compound & symmetry & case & functional & remark & result & lab value \\
\hline
HfVSe2Te2 & - & sheet & DFT-PBEsol & doubtful & work function 5.2 eV & - \\
AlGa$_{2}$PAs$_{2}$ & C2, #5 & - & HSE06@PBE & - & calculated smallest direct gap 2.062 eV & - \\
Co$_{2}$Sc & Fd$\bar{3}$m, #227 & - & DFT-PBEsol & - & density of states within about 0.2 eV of the Fermi level 1.280 states/eV per atom; spin polarisation near the Fermi level -27.05 %; largest spin moment on one atom 0.843 μB & - \\
MoHfCN & R3m, #160 & - & PW91 & - & density of states within about 0.2 eV of the Fermi level 0.398 states/eV per atom; mean Fermi velocity 5.070 10⁵ m/s & - \\
HgTe & F-43m & - & Stillinger-Weber (force field) & - & shear modulus (Hill average) 14.42 GPa; Young's modulus (Hill average) 38.86 GPa; elastic constant C11 56.64 GPa; elastic constant C12 35.13 GPa; elastic constant C44 17.55 GPa; Poisson's ratio (Hill average) 0.347 & shear modulus 14.7 GPa, Young's modulus 39.4 GPa (290 K, Hill average from single-crystal stiffnesses), C11 54.8 GPa (zincblende, 290 K), C12 36.6 GPa (cubic), C44 20.4 GPa (single crystal, 290 K), Poisson's ratio 0.344 (isotropic average of measured elastic constants) \\
RuCo2PtSi8 & P2/m & - & DFT-PBEsol & - & density of states within about 0.4 eV of the Fermi level 0.347 states/eV per atom & - \\
ZnSnO2 & Imma & at 2 GPa & HSE06@PBE & - & calculated smallest direct gap 2.458 eV & - \\
SiHfO$_{4}$ & Cmmm, #65 & - & DFT-PBEsol & without LO-TO splitting & highest zone-center phonon 853 cm⁻¹ & SiHfO4 (I41/amd): highest zone-centre phonon 1022 cm⁻¹ (powder, Raman spectroscopy) \\